Simulation summary

With r²SCAN, we obtain for the (001) surface of CrSi (P213) (9.1 Å film) (remark: doubtful) a density of states N(E) averaged over approximately E$_{F}$ ± 0.2 eV of 0.894 states/eV per atom. With PBEsol, we obtain for a thin (100)-oriented layer of titanium oxide TiO$_{2}$ (about 9 Å thick, with Te for the outermost O) a vacuum work function of 4.7 eV. With HSE06, we obtain for Cd$_{Na}$ (9-fold site) in hexagonal Na$_{3}$Sb (1 in 18) a calculated maximum gap around the Fermi energy of 0.685 eV and a calculated electronic gap between occupied and empty levels of 0.000 eV. In the lab, Na3Sb (hexagonal, Na3As type, P63/mmc) shows a band gap of 1.1 eV (n-type). Calculations on ScGaN2 (R-3m) with PBE yield a lattice constant a of 3.142 Å, a cell parameter along the c axis of 14.95 Å, a mass per unit volume of 5.562 g/cc, a mean NN distance of 2.188 Å and an average distance between Ga and its 6 nearest neighbours of 2.176 Å. Calculations on Ge1 O3 Ti1 (No. 148) with SCAN yield a calculated energy band gap of 1.4 eV. Calculations on the (11$\bar{2}$0) face of cadmium tin antimonide CdSnSb$_{2}$ (No. 156) (6.9 Å film) with optB88-vdW yield a density of states N(E) averaged over approximately E$_{F}$ ± 0.2 eV of 0.464 states/eV per atom. With Stillinger-Weber (force field), we obtain for Hg5SSe4 (R3m) a lowest zone-centre optic mode frequency (negative when imaginary) of 26.48 cm^-1. Calculations on the (100) surface of YVO4 (I41/amd) (3.6 Å film) with PBEsol yield a calculated energy band gap of 3.3 eV. Measurements on bulk YVO4 (I41/amd) find a band gap of 3.78 eV (optical absorption).